| Crystal | Symmetry | System | experiment | Theory | Result |
|---|---|---|---|---|---|
| SnSbAs2 | R3m | - | - | DFT (LDA) | energy of formation 0.03 eV/atom |
| Hf3MgC | Pm-3m | - | - | DFT (r2SCAN) | reflectance at 589 nm 46.59 %; refractive index at 589 nm 3.348; extinction coefficient at 193 nm 1.478 |
| Au3Ge | I4/mmm | - | - | DFT (r2SCAN) | energy of formation 0.13 eV/atom |
| CsTlAu2I4 | I222 | on the lattice of RbTlAu2I4 | - | hybrid DFT (HSE06) | theoretical band gap 3.88 eV |
| ScYLi2Te4 | P2/m | - | - | DFT-PBEsol | lowest optical phonon at the zone centre (negative if imaginary) 48.69 cm⁻¹ |
| Al4GaLa2Si | Amm2 | - | - | DFT-PBEsol | theoretical band gap 0.00 eV |
| TlAg8 | I4/mmm | - | - | DFT-PBEsol | energy of formation 0.03 eV/atom |
| monoclinic barium bismuthate | C2/m | +1.5% strain applied along the [001] axis | unstrained BaBiO3 (C2/m): volume 16.51 Å³/atom (diffraction) | DFT (LDA) | volume 16.4 Å³/atom |
| ReO3 | P6/mmm | on the lattice of WO3 | - | DFT-PBEsol | density of states within about 0.2 eV of the Fermi level 0.206 states/eV per atom; mean Fermi velocity 7.185 10⁵ m/s |
| Au2Ni5Sb | I4/mmm | - | - | DFT-PBEsol | lowest optical phonon at the zone centre (negative if imaginary) 89.48 cm⁻¹ |
| Sn2Eu3Se2Te3 | C2/m | - | - | hybrid DFT (HSE06) | largest spin moment on one atom 6.947 μB |
| AlKTe2 | P4_2/m | -3% (001) biaxial strain | - | DFT (r2SCAN) | theoretical smallest direct gap 2.600 eV |